* gallium monosulfide in R$\bar{3}$m, #166: LDA theoretical band gap 1.47 eV [observed: GaS (3-layer polytype, R-3m): band gap = 2.55 eV (film, room-temperature photoluminescence)]
* ZrSi5C4Ge2 in R3: HSE06@PBE theoretical band gap 1.04 eV